Calculated properties

## Li2Fe3(P2O7)2 [P2_1/c]
r2SCAN+U results
formation energy: -2.34 eV atom⁻¹

## Li3PaTi2Te6 [C2/m]
r2SCAN+rVV10 results
minimum Ti–Te interatomic distance: 2.81 Å
minimum Li–Te interatomic distance: 2.88 Å
minimum Pa–Te interatomic distance: 3.00 Å

## TbRu2Si2 [I4/mmm]
DFT-r2SCAN results
cell volume per atom: 16.6 Å3/atom
lab value: volume 16.22 Å³/atom (diffraction)

## BaAg2F4 [I41/a]
r2SCAN shifted to the HSE06 gap results
refractive index n (λ → ∞): 1.68
high-frequency dielectric constant: 2.81
n(589 nm): 1.70
birefringence Δn at long wavelengths: 0.030
birefringence at a wavelength of 589 nm: 0.030
νd: 35

## Heusler Ni2TiIn
DFT-r2SCAN results
unscreened free-carrier plasma energy ħω_p: 3.94 eV
lowest-energy plasmon: 14.03 eV
fraction of incident sunlight absorbed by an opaque specimen: 47 %
T_vis of a 10 nm film: 25 %
interband ε2 averaged over 800–2500 nm: 26

## CoP2 [Pnnm]
DFT-r2SCAN results
per-atom electron population of the occupied Co(3d) states: 7.9
DOS-weighted average of E − EF over occupied Co 3d states: -2.46 eV
per-atom electron population of the occupied P(3p) states: 3.4
DOS-weighted average of E − EF over occupied P 3p states: -4.34 eV

## Sc2Mg2Zn15 [R-3m]
DFT-r2SCAN results
reflectance trough wavelength: 720 nm
reflectance R(λ_dip): 59 %

## MnRh2Cu [P4/mmm]
DFT-r2SCAN results
σ_abs/V for a small spherical nanoparticle in water at λ = 400–700 nm: 11 μm²/μm³
σ_abs/V for a small spherical nanoparticle in water at λ = 700–1350 nm: 3.9 μm²/μm³

## Sc3AsO7 [C2221]
DFT-r2SCAN results
C44: 123 GPa
C55: 146 GPa
C66: 78.3 GPa

## Ca2YHfAs4 [P2/m]
DFT-r2SCAN results
ε2^inter(3 eV): 5.3
ε2^inter(5 eV): 9.7

## Ca2MgPt4Zn3 [P-4m2]
DFT-r2SCAN results
N(EF) including spin-orbit coupling: 0.31 per eV per atom
E_coh with spin-orbit coupling: 3.84 eV atom⁻¹

## V2PdGa [P4/mmm]
DFT-r2SCAN results
per-atom electron population of the occupied Ga(4p) states: 2.5
DOS-weighted average of E − EF over occupied Ga 4p states: -3.18 eV